Computed values

HfZrSb (space group C2/c) / HSE03 / calculated band gap 0.00 eV
LuO2 (space group P-1) / DFT-HSE06 / volume 12.8 Å³ per atom
AgPtNiZn (space group I-4m2) / DFT-r2SCAN / energy of formation -0.11 eV per atom
MnIrCoGe (space group F-43m) / DFT-HSE06 / net moment 1.29 μB per atom
AgHfSb (space group P4/nmm) / DFT-r2SCAN (remark: without LO-TO splitting) / top optical phonon 165 cm⁻¹
K2Li2MgZnTe4 (space group Cm) / DFT-HSE06 (remark: doubtful: it includes the strain energy of another functional's geometry) / energy of mixing from KLiZnTe2 and KLiMgTe2 in the P3m1 structure 1.669 meV/atom
NbAs (space group I41md), [100], [001] shear strain component = +3.6% / DFT-r2SCAN / mean distance to the nearest neighbour 2.610 Å / shortest distance from As to its first shell of neighbours 2.597 Å / longest distance from As to its first shell of neighbours 2.653 Å
LaIr2Zn2 (space group I4/mmm) / DFT (LDA) / density of states within about 0.2 eV of the Fermi level 0.436 states/eV per atom
MnGa (space group P213), at the lattice parameters of MnSi / DFT-r2SCAN / mean distance to the nearest neighbour 2.414 Å / mean distance from the Ga site to its 13 nearest neighbours 2.614 Å
Ag4CuAu3Bi4 (space group I-42m) / MACE-MPA-0 (machine-learned potential) / energy of formation 0.04 eV per atom
SbNS2Cl6 (space group Immm), P = 2 GPa / rVV10 / volume 23.3 Å³ per atom [expt.: SbNS2Cl6 (Immm) at ambient pressure: volume 26.22 Å³/atom (diffraction)]
Sn2Pb3Si3 (space group Cmm2), -1% biaxial strain in the (001) plane / DFT-PBEsol (remark: without LO-TO splitting) / top optical phonon 376 cm⁻¹
InFeB2O6 (space group R-3), uniaxial strain ε = +2% along [11-20] / DFT-HSE06 (remark: not the ground state; without LO-TO splitting) / top optical phonon 1249 cm⁻¹
rutile VO2, uniaxial strain ε = -1% along [110] / DFT-HSE06 / volume 9.6 Å³ per atom [expt.: unstrained VO2 (P42/mnm): volume 9.77 Å³/atom (diffraction)]
Cd3Zn2STe4 (space group Cm) / vdW-DF3-opt1 (remark: doubtful: it includes the strain energy of another functional's geometry) / energy of formation -0.43 eV per atom
CuPS3 (space group P42/mnm), P = 4 GPa / DD-RSH-CAM / calculated band gap 2.43 eV [expt.: CuPS3 (P42/mnm) at ambient pressure: band gap 2.2 eV (298 K, UV-vis diffuse reflectance)]
Ba2AuCu (space group Amm2) / DFT-r2SCAN / volume 33.2 Å³ per atom
Cd3PFI2 (space group Pm) / DFT-PBEsol / mean electron mass 0.19 electron masses
Ni3PdIn4 (space group Im-3m) / PBEsol+SOC / calculated band gap 0.00 eV
Ta3HfV2C6 (space group P4mm) / PET-OMat-S (machine-learned potential) / bulk modulus 282 GPa
ScIr2Ga (space group Fm-3m) / MS-B86bl / energy of formation -0.77 eV per atom
V2H (space group C222) / PET-OMAD-S (machine-learned potential) / energy of formation -0.20 eV per atom
LuClI2 (space group P21/m) / rVV10 / energy of formation -1.89 eV per atom
HfW4Se10 (space group P-3m1) / DFT-PBEsol (remark: doubtful: it includes the strain energy of another functional's geometry) / energy of formation -0.46 eV per atom